Calculated properties

According to r²SCAN+rVV10, without spin-orbit coupling, averaged at 300 K, over all directions, RbKNa2Bi2Si2O7(CO3)2 [#3] has an average effective mass of holes of 2.54 mₑ.
According to r2SCAN, Rh15Pt8Sn5 [R-3m] has a bulk modulus K of 237 GPa.
According to r2SCAN, Sc4Ir3Tl2 [I4/mmm] has a cell volume per atom of 19.5 Å3/atom.
According to r2SCAN, Sc2BiSb [#166] has a mass density of 6.65 g/cm3, an energy above the lowest-energy combination of other phases of 9 meV atom⁻¹, a cohesive energy of the solid of 4.20 eV atom⁻¹ and a DOS(EF) of 0.15 per eV per atom.
At the r²SCAN+rVV10 level, Pb21CoV6O28(PO4)7 [#146] shows a net magnetization of 0.00 Bohr magnetons per atom.
According to derived from HSE06, and from the study of doping limits (r²SCAN+rVV10, against HSE06's band edges), MgHg4Te5 [#119] has a separation of the n-type and p-type Fermi-level pinning energies of 1.03 eV.
At the r2SCAN level, Li2MgZnAs2 [I-42d] shows a bulk modulus K of 55 GPa.
According to the study of adsorption in HSE06+D4 (starting from r²SCAN's structures), the (0001) surface of CdHfO3 [R-3] has a HSE06+D4 adsorption energy of fluorine of 2.28 eV.
At the HSE06 level, GdCrO4 [I41/amd] shows a theoretical E_gap of 1.82 eV.
At the r²SCAN+rVV10 level, a (100)-oriented Ga11AlO18 surface [#8] shows a surface formation energy of 0.92 J m⁻².
At the the study of adsorption in HSE06+D4 (starting from r²SCAN's structures) level, a (110)-oriented LiCrHfS4 surface [#74] (slab: large) shows a HSE06-D4 adsorption energy of CO of -0.85 eV.
At the r²SCAN+rVV10 level, a (101)-oriented Hg5Cd12GeSe6S12 surface [#8] shows a surface formation energy of 0.43 J m⁻².
According to r²SCAN, harmonic, Sr4W3S7 [Fm-3m] has a lowest optical phonon frequency ω_opt(Γ) in r2SCAN (< 0 if imaginary) of 52 cm⁻¹, a largest vibrational wavenumber at the Brillouin-zone centre (r2SCAN, LO shift omitted) of 341 cm⁻¹, a lowest phonon frequency at cell-doubling wave vectors from r2SCAN (negative values denote imaginary modes) of 42 cm⁻¹, a softest unstable phonon frequency calculated with the r2SCAN functional (negative, or 0 if there is none) of 0 cm⁻¹, a maximum phonon frequency (r2SCAN) of 341 cm⁻¹ and a mode-averaged phonon frequency ω_avg from the r2SCAN meta-GGA of 187 cm⁻¹.
At the r2SCAN level, La2WO6 [#19] shows a formation energy per atom of -3.25 eV atom⁻¹. As measured, La2WO6 (phase not stated) has a formation enthalpy of -2807 kJ/mol.
At the r²SCAN+U level, a H interstitial (H_i) in Mg3FeO4 [#221] shows a binding energy of an extra hydrogen atom to the host lattice of -3.04 eV, a ΔV on adding one H atom of 6.0 Å³ and a ΔM_tot of the cell on adding one H atom of 1 μ_B.
At the r2SCAN level, La2ScZr4S10 [#8] shows a formation energy per atom of -2.08 eV atom⁻¹.
At the r²SCAN+rVV10 level, a (10-1)-oriented barium hexathiohypodiphosphate surface [#14] shows a surface formation energy of 0.35 J m⁻².
At the r2SCAN level, Ag2ZnSiO4 [#7] shows a cell volume per atom of 13.0 Å3/atom. Experiment gives Ag2ZnSiO4 (Pc) a volume of 12.98 Å³/atom (diffraction).
According to r²SCAN0, Sr8Ca7AuO16 [#12] has a cell volume per atom of 15.5 Å3/atom.
According to r²SCAN+rVV10, alpha-magnesium sesquicarbide has a mass density of 2.26 g/cm3, an energy above the lowest-energy combination of other phases of 61 meV atom⁻¹ and a cohesive energy of the solid of 5.29 eV atom⁻¹. As measured, it has a density of 2.21 g/cm³ (X-ray density).
According to r2SCAN, NbSn2 [#140] has a mass density of 8.14 g/cm3, an energy above the lowest-energy combination of other phases of 40 meV atom⁻¹, a cohesive energy of the solid of 4.39 eV atom⁻¹ and a DOS(EF) of 0.63 per eV per atom. In the lab, NbSn2 (Fddd) shows a density of 8.08 g/cm³.
At the r²SCAN+rVV10 level, SrIrAl [#129] (elements: metals) shows a lowest formation energy of an AB + BA antisite defect pair of 3.10 eV.
At the RPBE level, Sc5ZrGe3Se3 [#8] shows an Ead of H using RPBE of 0.25 eV.
According to r2SCAN, In4B9N13 [P-3m1] has a net magnetization of 0.00 Bohr magnetons per atom.